Simulation summary

## MgBi2O4 (C2/m), at 1.5 GPa
DFT (PBEsol) results
mean atomic volume: 13.8 A^3/atom

## Tl3WO3F3 (R3), at 2 GPa
SevenNet-0 (machine-learned potential) results
mean atomic volume: 18.4 A^3/atom

## ordered Ta1.5Nb0.5O5 (Cm), at 8 GPa
r2SCAN meta-GGA results
remark: doubtful: the cell's symmetry or starting geometry may have kept it from a lower structure
mean atomic volume: 12.9 A^3/atom

## Cs2CdSe2 (Ibam)
r2SCAN meta-GGA results
mean atomic volume: 39.1 A^3/atom

## InAl4PSb4 (I-4)
MACE-MPA-0 (machine-learned potential) results
mean atomic volume: 28.6 A^3/atom

## Rh7Al (Fm-3m), -1.5% biaxial strain in the (001) plane
DFT (PBEsol) results
mean atomic volume: 13.3 A^3/atom

## SrAu2S2 (P-3m1)
PET-OMAD-S (machine-learned potential) results
mean atomic volume: 22.3 A^3/atom

## Hf5Mn4Co (P4/mmm)
MACE-MPA-0 (machine-learned potential) results
mean atomic volume: 15.8 A^3/atom

## delafossite LaCuO2
PET-OMat-S (machine-learned potential) results
mean atomic volume: 18.3 A^3/atom
observed: volume 18.10 Å³/atom (diffraction)

## HfTi2Fe3Rh3Ga3 (Imm2)
r2SCAN meta-GGA results
mean atomic volume: 13.5 A^3/atom

## Cs3AuGe4 (Pmmn)
DFT-LDA results
mean atomic volume: 33.0 A^3/atom
observed: volume 35.69 Å³/atom (diffraction)

## ordered Zr2CTe0.5Se0.5 (P-6m2)
SevenNet-l3i5 (machine-learned potential) results
mean atomic volume: 17.6 A^3/atom

## ordered Co3Al0.5Ga0.5 (P4/mmm), +0.75% (110) biaxial strain
CHGNet 0.3.0 (machine-learned potential) results
remark: doubtful: it relaxed to a cell whose proportions differ from the given one's by over 8%
mean atomic volume: 11.5 A^3/atom

## Ni2Cu2In5Bi (P3m1)
DFT (PBEsol) results
mean atomic volume: 18.9 A^3/atom

## CrCo2PtN (P4/mmm)
BEEF-vdW results
remark: doubtful
mean atomic volume: 11.4 A^3/atom

## NO2 (P-1), at 3 GPa
PET-MAD-S 1.6+D3(BJ) (machine-learned potential) results
mean atomic volume: 11.0 A^3/atom
observed: NO2 (P21/c) at ambient pressure: volume 13.54 Å³/atom (228 K, diffraction)